Crystal & Symmetry & System & experimental value & Method & Result \\
\hline
Zr$_{4}$In$_{2}$N & I4$_{1}$/amd, no. 141 & (001) facet, film thickness 13.8 Å & - & LDA & electronic DOS in a window of about ±0.2 eV centered on the Fermi energy 0.720 states/eV per atom \\
Lu$_{2}$ZrO$_{5}$ & Cmcm, no. 63 & (001) facet, film thickness 16.1 Å & - & HISS+SOC & electron affinity 0.95 eV \\
TiAu$_{4}$Zn$_{3}$ & Cmmm, no. 65 & - & - & r2SCAN & electronic DOS in a window of about ±0.4 eV centered on the Fermi energy 0.476 states/eV per atom \\
TiSe$_{2}$ & Fd-3m, no. 227 & (001) facet, film thickness 12.6 Å & bulk TiSe2 (1T, normal state (1x1x1), P-3m1): band gap 0.08 eV (300 K, ARPES) & HSE06 & calculated band gap E$_{g}$ 0.24 eV \\
BaPo & Fm-3m, no. 225 & - & - & PET-MAD-S 1.6 (machine-learned potential) & G$_{H}$ 16.27 GPa; modulus of elasticity (Hill average) 41.31 GPa; single-crystal elastic constant C11 68.51 GPa; single-crystal elastic constant C12 10.51 GPa; single-crystal elastic constant C44 10.83 GPa; Voigt-Reuss-Hill Poisson ratio ν$_{VRH}$ 0.269 \\
Ca$_{2}$AgZn$_{3}$Sn$_{4}$ & P-4m2, no. 115 & - & - & r2SCAN & electronic DOS in a window of about ±0.4 eV centered on the Fermi energy 0.230 states/eV per atom \\
Ba$_{3}$SrPt$_{3}$ & R-3, no. 148 & (11-20) facet, film thickness 9.3 Å & - & SG4 & electronic DOS in a window of about ±0.2 eV centered on the Fermi energy 0.547 states/eV per atom \\
PbBPO5 & P3221 & - & volume 11.55 Å³/atom (diffraction) & HSE06 & average volume per atom 12.0 A^3/atom \\